Benchmark for Ag (Fm-3m)

Longitudinal speed of sound. Calculations give 3.94 km/s with MS2, 3.876 km/s with AM05, 3.929 km/s with PBEsol, 3.85 km/s with r2SCAN+D3, 3.732 km/s with r2SCAN, 3.574 km/s with PBE, 3.18 km/s with LAK, 3.577 km/s with PW91, 3.707 km/s with EAM (force field), 3.857 km/s with PBE+D3(BJ), 4.125 km/s with LDA, 3.882 km/s with r2SCAN+D3(BJ), 3.533 km/s with HSE06 and 3.508 km/s with SevenNet-l3i5 (machine-learned potential). Measurements give 3.6 km/s (isotropic), 3.78 km/s, 3.65 km/s (polycrystal, 295 K) and 3700 m/s, or 3.7 km/s (298 K, approximate typical value).

Young's modulus. Calculations give 71.2 GPa with HSE06, 75.05 GPa with optB88-vdW, 72.63 GPa with rVV10, 90.77 GPa with vdW-DF-C09, 107 GPa with revPBE+D3, 81.58 GPa with r2SCAN, 88.7 GPa with HSEsol, 63.88 GPa with RPBE, 77.1 GPa with r2SCANh, 95.3 GPa with PBE+D3, 95.97 GPa with PBEsol, 75.06 GPa with PBE, 105.3 GPa with LDA and 84.16 GPa with PBE+rVV10L. Measurements give 83 GPa (bulk reference value) and 78 GPa.

Density. Calculations give 10.77 g/cm³ with PBEsol, 11.17 g/cm³ with LDA, 10.05 g/cm³ with PBE, 10.36 g/cm³ with r2SCAN and 10.58 g/cm³ with r2SCAN+rVV10. Measurements give 10.5 g/cm³ (cubic close-packed).

Bulk modulus. Calculations give 86.7 GPa with HSE06, 138.6 GPa with LDA, 110 GPa with PBEsol, Reuss's bound at 300 K, on the crystal relaxed again in that, 118 GPa with OFR2, 112.9 GPa with GFN1-xTB (tight binding), 114.4 GPa with AM05, 119.3 GPa with PBEsol, 89.1 GPa with PBE0, 104 GPa with r2SCAN, 113.2 GPa with vdW-DF-C09, 91.01 GPa with SevenNet-0 (machine-learned potential), 83.94 GPa with PET-MAD-S 1.6 (machine-learned potential), 91.43 GPa with PBE and 99.88 GPa with rev-vdW-DF2. In the lab it is 100 GPa (fcc, commercial purity), 101 GPa and 103.8 GPa (300 K, adiabatic).

Grüneisen parameter at 300 K. Calculations give 2.447 with PBEsol, 2.511 with PBE, 2.59 with r2SCAN, 2.478 with LDA and 2.364 with PET-OMAD-S (machine-learned potential). In the lab it is 2.4 (close-packed).

Plasma energy. Calculations give 8.963 eV with LAK, 9.197 eV with PBE+D3(BJ), 9.372 eV with SCAN, 9.223 eV with LDA, 9.207 eV with PBEsol, 9.143 eV with optB88-vdW, 9.333 eV with r2SCAN, 9.216 eV with AM05, 9.063 eV with v2-sregTM, 9.293 eV with SCAN+rVV10, 8.989 eV with PBE, 9.209 eV with MS2, 9.227 eV with revTPSS and 9.366 eV with r2SCAN+D4. Experiment gives 9.01 eV (Drude fit by eye to infrared optical constants).